Computed values

Compound & Symmetry & System & Theory & Volume [Å^3/atom] & lab value \\
\hline
ordered Mg$_{0.6}$Zn$_{0.4}$O & #139 & at 20 GPa & PBE+D3 & 8.7 & - \\
Al3PAs2 & I-4m2 & - & GFN1-xTB (tight binding) & 21.5 & - \\
Li2NiIn & F-43m & - & PBE & 15.0 & - \\
TiVO4 & I-4m2 & - & PBE & 11.3 & - \\
rutile germania & - & - & SevenNet-l3i5 (machine-learned potential) & 9.7 & volume = 9.23 Å³/atom (diffraction) \\
In$_2$GaAlN$_4$ & #82 & - & r²SCAN & 13.0 & - \\
simple cubic tin & - & at 0.5 GPa & PBE & 29.2 & Sn (I41/amd) at ambient pressure: volume = 27.06 Å³/atom (298 K, diffraction) \\
Cs$_2$KYCl$_6$ & #225 & - & PBEsol & 34.1 & - \\
CoNiCu & I4mm & - & PBEsol & 10.7 & - \\
CoIrNiSi$_6$ & #156 & - & MACE-MPA-0 (machine-learned potential) & 14.0 & - \\
ordered Ge$_{2.5}$Si$_{0.5}$N$_4$ & #166 & -2.4% uniaxial strain along [1-100] & PBEsol & 9.5 & - \\
La2SSe2 & P-6m2 & +1.2% biaxial strain in the (10-10) plane & r²SCAN & 35.3 & - \\
boron nitride & #187 & - & GFN1-xTB (tight binding) & 9.3 & BN (F-43m): volume = 5.91 Å³/atom (diffraction) \\
tetragonal tungsten disilicide & - & - & LDA & 13.1 & volume = 13.48 Å³/atom (diffraction) \\
Sc$_2$GaN$_3$ & #71 & +1.2% uniaxial strain along [100] & PET-OMat-S (machine-learned potential) & 11.1 & - \\
Li$_2$AgTl & #225 & - & PET-OMat-S (machine-learned potential) & 18.0 & - \\
MoSSe & #164 & - & PBE+D3(BJ) & 18.5 & - \\
Nb$_2$CSi & #166 & - & PBEsol & 13.9 & - \\
NbWS$_3$Se & #156 & -1.5% biaxial strain in the (0001) plane & rev-vdW-DF2 & 18.7 & - \\
SrAl2Te4 & I422 & - & rev-vdW-DF2 & 33.4 & - \\
hcp titanium & - & - & EAM (force field) & 17.7 & volume = 17.66 Å³/atom (diffraction) \\
cubic perovskite potassium magnesium trifluoride & #221 & - & MACE-MPA-0 (machine-learned potential) & 13.3 & volume = 12.67 Å³/atom (diffraction) \\
TiNbSiGe & Pmm2 & +2% biaxial strain in the (001) plane & PBEsol & 15.8 & - \\
cubic perovskite SnTiO$_3$ & - & - & PBE & 12.4 & - \\